DFT results

Calculations on Hf$_2$CdCaO$_6$ (Imm2, No. 44) with DFT (r2SCAN) yield a lowest optical phonon at the zone centre (negative if imaginary) of 66.25 cm⁻¹, a mean electronic relative permittivity of 4.377 and a long-wavelength refractive index (mean over directions) of 2.092.
With DFT (r2SCAN), we obtain for Zn$_3$MgCd$_2$Te$_6$ (P1, No. 1) a longitudinal speed of sound in a polycrystal of 3.590 km/s, a transverse speed of sound in a polycrystal of 1.861 km/s and an elastic Debye temperature of 196.3 K.
Calculations on BeSe2 (Pa-3) with ωB97X yield a calculated smallest direct gap of 6.480 eV.
Calculations on CaPtNiSi2 (I-4m2) with PET-OMat-S (machine-learned potential) yield a shear modulus (Hill average) of 39.72 GPa, a Young's modulus (Hill average) of 106.6 GPa, an elastic constant C11 of 177.7 GPa, an elastic constant C12 of 56.94 GPa, an elastic constant C13 of 90.02 GPa and an elastic constant C33 of 190.1 GPa.
With WC, we obtain for ordered In$_{0.5}$Al$_{0.5}$P (C2/m, No. 12) a density of states within about 0.4 eV of the Fermi level of 0.430 states/eV per atom.
With GFN1-xTB (tight binding), we obtain for ordered AlP$_{0.25}$As$_{0.75}$ (P3m1, No. 156) a shear modulus (Hill average) of 30.10 GPa, a Young's modulus (Hill average) of 78.67 GPa, an elastic constant C11 of 111.6 GPa, an elastic constant C12 of 52.82 GPa, an elastic constant C13 of 36.37 GPa and an elastic constant C33 of 136.3 GPa.
With DFT (r2SCAN), we obtain for Ga$_2$Sc$_2$InYN$_6$ (Cm, No. 8) an energy of formation of -1.1 eV/atom.
With rVV10, we obtain for YOI (R-3m, No. 166) a highest zone-centre vibration of the computed cell of 478.8 cm⁻¹.
With LDA (VWN), we obtain for NiSn (P63/mmc) (+0.75% uniaxial strain along [0001]) a calculated band gap of 0.0 eV.
With rVV10, we obtain for SiGeS$_2$Se$_2$ (P2$_1$, No. 4) (remark: doubtful) a hole mass (harmonic mean over directions) of 1.570 m_e.
With DFT (r2SCAN), we obtain for cubic CeO$_2$ (-0.75% uniaxial strain parallel to [001]) a lowest optical phonon at the zone centre (negative if imaginary) of 273.9 cm⁻¹, a mean lattice thermal conductivity at 300 K of 15.09 W/(m K), a lattice thermal conductivity across the c axis at 300 K of 14.98 W/(m K), a lattice thermal conductivity along the c axis at 300 K of 15.33 W/(m K) and a mean lattice thermal conductivity at 300 K with a single isotope of each element of 15.12 W/(m K). When unstrained CeO2 (Fm-3m) is measured, the thermal conductivity is 12 W/(m K) (ceramic, 300 K). When unstrained CeO2 (cubic, Fm-3m) is measured, the thermal conductivity is 12.1 W/(m K).
Calculations on Na$_2$RbCs$_3$P$_2$ (P3m1, No. 156) with PET-OMAD-S (machine-learned potential) (remark: without LO-TO splitting) yield a top optical phonon of 173 cm-1.
Calculations on Hg$_3$Cd$_3$Se$_5$Te (P3m1, No. 156) (biaxial ε$_∥$ = -1.5%, (10-10) plane) with DFT (r2SCAN) (remark: without LO-TO splitting) yield a top optical phonon of 191 cm-1.
Calculations on Ni7Al (I4/mmm) with PBEsol+SOC yield a density of states within about 0.2 eV of the Fermi level of 1.301 states/eV per atom, a largest spin moment on one atom of 0.462 μB and a largest orbital moment on one atom, in size of 0.038 μB.
Calculations on RbKNaTaSe4 (I-4) with DFT (PBEsol) yield a hole mass (harmonic mean over directions) of 1.306 m_e and a highest zone-centre vibration of the computed cell of 271.8 cm⁻¹.
With PET-OMAD-S (machine-learned potential), we obtain for MgSO$_4$ (Cmcm, No. 63) (remark: without LO-TO splitting) a top optical phonon of 1243 cm-1. In the lab, MgSO4 (Pnma) shows a highest zone-centre phonon of 1256 cm⁻¹ (powder, Raman spectroscopy).
Calculations on L12 Pd3Sn (Pm-3m) (+2% biaxial strain in the (110) plane) with vdW-DF3-opt1 yield a lowest optical phonon at the zone centre (negative if imaginary) of 100.7 cm⁻¹.
With hybrid DFT (HSE06), we obtain for Ta2W2Cu (C2/m) (on the lattice of Ta2W2Mo) (remark: without LO-TO splitting) a top optical phonon of 187 cm-1.
Calculations on Zn$_2$AuAgZr$_2$ (P-6m2, No. 187) (pressurized to 2.5 GPa) with DFT (PBEsol) yield a lowest optical phonon at the zone centre (negative if imaginary) of 86.35 cm⁻¹.
With rev-vdW-DF2, we obtain for AlZn$_2$PdBa (Imm2, No. 44) (pressurized to 2 GPa) a volume of 21 Å³/atom.
Calculations on CdLaSi (Cmcm, No. 63) with MACE-MPA-0 (machine-learned potential) yield a volume of 25 Å³/atom.
Calculations on ordered Sn$_{0.25}$Ge$_{0.125}$Si$_{0.625}$ (Pm, No. 6) with HISS yield a volume of 23 Å³/atom.
Calculations on Au2Cu3In (P-6m2) with SOGGA yield a density of states within about 0.2 eV of the Fermi level of 0.287 states/eV per atom.
Calculations on thortveitite (Sc$_2$Si$_2$O$_7$) (biaxial ε$_∥$ = +1.5%, (100) plane) with DFT (PBEsol) yield an energy relative to the unstrained cell of 3.886 meV/atom and a mean in-plane stress, positive in tension of 3.615 GPa.